First-principles data

r2SCAN+rVV10 gives a neutral Se vacancy in Re2SeTe3 in P-1 (36-atom cell) a calculated largest spacing between adjacent energy levels near the Fermi level of 0.234 eV and a calculated gap between the highest occupied and lowest unoccupied levels of 0.234 eV. rev-vdW-DF2 gives AlZnPtRu in F4̄3m, cubic (remark: doubtful: it includes the strain energy of another functional's geometry) a formation enthalpy of -0.58 eV atom⁻¹. DFT-PBEsol gives RbUAuSe3 in Cmcm a net spin moment of 0.33 μB/atom. DFT-PBEsol predicts that MoZr₂Ge₂ in P4/mbm, tetragonal has a N(E) within ~0.2 eV of EF of 0.334 states/eV per atom, a VRH shear modulus G of 96.61 GPa, a Young's modulus E in the Hill approximation of 242.8 GPa, an elastic stiffness c11 of 270.8 GPa, an elastic stiffness c12 of 149.6 GPa and an elastic stiffness c13 of 103.2 GPa. rVV10 predicts that Bi substituting for Se (site 1 of 4) in Ti2NbMoSe8 in P1 (1 in 32) has a N(E) within ~0.4 eV of EF of 0.617 states/eV per atom. Measurements on CdSe (P63mc) find a volume of 28.05 Å³/atom (diffraction). LAK gives hexagonal CdSe an atomic volume of 30.4 Å3/atom. DFT-PBEsol predicts that SnSc₃O in Pm3̄m, cubic has a N(E) within ~0.4 eV of EF of 0.942 states/eV per atom. DFT-HSE06 gives a (100) slab of Al₅Ni₂Zr in I4/mmm, tetragonal (6.0 Å film) a calculated bandgap of 0.00 eV. DFT-r2SCAN predicts that a neutral Sn-on-Ti antisite defect in SnCuTi₂ in P4/mmm, tetragonal (32-atom cell) has an average nearest-neighbor outward relaxation at the defect site of 0.045 Å and a maximum change in position of a host atom of 0.100 Å. DFT-PBEsol gives Ge substituting for Si in CaSiN2 in I-42d (1 in 16) a ΔE_sub of 2.47 eV. LDA (VWN) gives a Cd-for-Pb substitution in PbO₂ in Pnma, orthorhombic (25% Cd) a N(E) within ~0.4 eV of EF of 0.821 states/eV per atom. DFT-r2SCAN gives InAl₅Rh₂Y₆Ge₄ in Amm2, orthorhombic a mass per unit volume of 5.898 g/cc, a ⟨dNN⟩ of 2.748 Å, an a of 8.488 Å, a b-axis lattice constant of 12.06 Å, a c-axis lattice parameter of 7.041 Å and an average distance from Al to its 6 nearest neighbors of 2.727 Å. DFT (LDA) predicts that Ag substituting for Mo in MoAl5 in P6322 (1 in 6) has a N(E) within ~0.4 eV of EF of 0.281 states/eV per atom. PBEsol+U gives a (001) slab of TiNa₂O₃ in C2/c, monoclinic (10.0 Å film) a VBM depth below vacuum of 4.78 eV. DFT-r2SCAN predicts that the (100) surface of ZrIn3 in I4/mmm (10.6 Å film) has a surface energy γ of 1.22 J/m2. r2SCAN+rVV10 gives Pt₇MnSr₂P₃ in F222, orthorhombic a N(E) within ~0.4 eV of EF of 0.366 states/eV per atom, a spin polarisation near the Fermi level of 8.38 % and a largest local magnetic moment (spin contribution) of 4.361 μ_B.